First-principles data

HSE06+D3 predicts that monoclinic Mo₂Bi₂O₉ (No. 14) (remark: D3 may have made this false) has a static dielectric constant ε_0 of 31.5. When it is measured, the static permittivity is 38 (ceramic, at microwave frequency).
r²SCAN+D4 predicts that zinc-blende CuBr has a static dielectric constant ε_0 of 7.1. In the lab, CuBr (F-43m) shows a static permittivity of 8 (zincblende, at 3 MHz).
r²SCANh gives Ca2Mg5Si8O22(OH)2 (C2/m) a static dielectric constant ε_0 of 6.4. In the lab, it shows a static permittivity of 7.6 (tremolite).
r²SCAN0 predicts that Nd2Ti2O7 (P21) has a static dielectric constant ε_0 of 33.2. In experiments on Nd2Ti2O7 (P21), the static permittivity is 36 (ceramic, microwave frequency).
HSEsol gives orthorhombic Ni₃B₂O₆ (No. 58) a static dielectric constant ε_0 of 7.2.
HSEsol gives columbite-type Nb₂CaO₆ a static dielectric constant ε_0 of 18.2. As measured, it has a static permittivity of 22.8 (298 K, component 11, at 5-500 kHz).
revPBE+D3 predicts that monoclinic Ca₄GdO₁₀B₃ (No. 8) has a static dielectric constant ε_0 of 11.3. In experiments on it, the static permittivity is 10.5 (along a, free permittivity ε11).
r²SCAN+D3, with HSE06's ε∞ predicts that orthorhombic NiBaF₄ (No. 36) has a static dielectric constant ε_0 of 9.7.
revPBE predicts that zinc-blende CuCl has a static dielectric constant ε_0 of 11.0. Experimentally, CuCl (F-43m) has a static permittivity of 8.3 (cubic (-43m), high-frequency operation).
PBE+D3 gives BiSbTeSe2 (R3m) a static dielectric constant ε_0 of 81.5. Experimentally, BiSbTeSe2 (alloy, R-3m) has a static permittivity of 200 (in the basal plane, Drude-Lorentz fit of far-infrared reflectivity).
GGA-PBEsol predicts that cubic Ti₄CdCu₃O₁₂ (No. 204) has a static dielectric constant ε_0 of 181.0.
GGA-PBE predicts that orthorhombic FeHoO₃ (No. 62) has a static dielectric constant ε_0 of 53.0.
BLYP predicts that CaWO4 (I41/a) has a static dielectric constant ε_0 of 11.6. Measurements on it find a static permittivity of 10 (ceramic, microwave frequency).
revPBE predicts that NdAlO3 (R-3c) has a static dielectric constant ε_0 of 29.8. In experiments on it, the static permittivity is 22 (powder, microwave permittivity).
BLYP predicts that zircon (ZrSiO₄) has a static dielectric constant ε_0 of 13.9. As measured, it has a static permittivity of 12 (tetragonal).
r²SCAN0 predicts that cubic BN has a static dielectric constant ε_0 of 6.7. In the lab, BN (F-43m) shows a static permittivity of 7.1 (300 K, infrared reflectivity).
revPBE predicts that CdCl2-type NiCl₂ (No. 166) (remark: it relaxed far from the starting structure) has a static dielectric constant ε_0 of 5.0.
r²SCAN+D3 gives rock-salt RbF (No. 225) a static dielectric constant ε_0 of 5.9. When it is measured, the static permittivity is 6.5 (table mostly at 300 K).
revPBE+D3 predicts that hexagonal Ta₄CaO₁₁ (No. 182) has a static dielectric constant ε_0 of 43.9. When it is measured, the static permittivity is 52.3 (along c, LCR meter).
revPBE gives calcite-type MgCO₃ a static dielectric constant ε_0 of 7.6. As measured, it has a static permittivity of 8.1 (291 K, at 0.2 MHz).
r²SCAN+D4 gives hexagonal CdS a static dielectric constant ε_0 of 8.8. Measurements on it find a static permittivity of 9.1 (hexagonal, 298 K).
PBE0 predicts that spinel MoNa₂O₄ has a static dielectric constant ε_0 of 6.5. As measured, it has a static permittivity of 4.1 (ceramic, microwave, 13.394 GHz).
r²SCANh gives orthorhombic CaSi₂B₂O₈ (No. 62) a static dielectric constant ε_0 of 6.9. When it is measured, the static permittivity is 6.74 (by parallel-plate capacitance, on a single crystal).
GGA-PBE gives calcite CaCO3 (R-3c) a static dielectric constant ε_0 of 8.6. Measurements on it find a static permittivity of 8 (calcite, typical rounded value, at MHz to GHz).
PBE0 gives orthorhombic ZnSm₂BaO₅ (No. 62) a static dielectric constant ε_0 of 23.2. When it is measured, the static permittivity is 18.5 (ceramic, microwave frequency (GHz)).
revPBE predicts that orthorhombic perovskite FeTbO₃ has a static dielectric constant ε_0 of 54.1. Experiment gives it a static permittivity of 22.6 (orthorhombic perovskite, single crystal, along b, 300 K, infrared reflectivity fit).
HSEsol predicts that rock-salt PbSe (No. 225) has a static dielectric constant ε_0 of 226.0. Experiment gives it a static permittivity of 250 (298 K, from measured phonon frequencies via Lyddane-Sachs-Teller relation).
PBE+D3 gives Sr(N3)2 (Fddd) a static dielectric constant ε_0 of 6.6. When it is measured, the static permittivity is 8.3.
BLYP gives rhombohedral B₄C a static dielectric constant ε_0 of 8.9. In experiments on it, the static permittivity is 10 (rhombohedral).
r²SCAN predicts that beta-Ga₂O₃ (No. 12) has a static dielectric constant ε_0 of 10.9. Experiment gives it a static permittivity of 10 (approximate).
revPBE+D3 gives seligmannite (CuPbAsS₃) a static dielectric constant ε_0 of 22.1. Experiment gives CuPbAsS3 (Pmn21) a static permittivity of 40 (seligmannite, 295 K, at 2 GHz).
B3LYP gives monoclinic Nb₃LiO₈ (No. 14) a static dielectric constant ε_0 of 36.9. In experiments on it, the static permittivity is 34.